Calculated properties

| Formula | Symmetry | Case | Theory | Result | lab value |
|---|---|---|---|---|---|
| (110) triclinic F6HgS2Si surface | P-1, no. 2 | - | r²SCAN | ionization potential 7.26 eV | - |
| InWO4 | Cmmm | - | r²SCAN+U | bulk modulus B_0 214 GPa | - |
| orthorhombic Ac4AlB12Mn3Si4 | C222, no. 21 | - | r²SCAN | magnetic moment per atom 0.00 Bohr magnetons per atom | - |
| tetragonal MoO4Sr | - | - | r²SCAN | bulk modulus B_0 73 GPa | bulk modulus = 73 GPa (from elastic constants compiled in Landolt-Börnstein) |
| rhombohedral H8HfSc3 | R-3m, no. 166 | - | r²SCAN | bulk modulus B_0 114 GPa | - |
| trigonal Mo7O40ScZn24 | P3, no. 143 | ISPIN = 1 | r²SCAN | volumetric mass density 5.65 g/cm³; cohesive energy of the solid 4.49 eV per atom; DOS at the Fermi level 0.122 per eV per atom | - |
| orthorhombic AlO4P | Pna21, no. 33 | - | r²SCAN+rVV10 | magnetic moment per atom 0.00 Bohr magnetons per atom | - |
| KBiSe2 | R-3m | - | r²SCAN+rVV10 | theoretical smallest direct band-gap energy E_g,dir 1.79 eV | KBiSe2 (alloy, Fm-3m): band gap = 0.84 eV (diffuse reflectance) |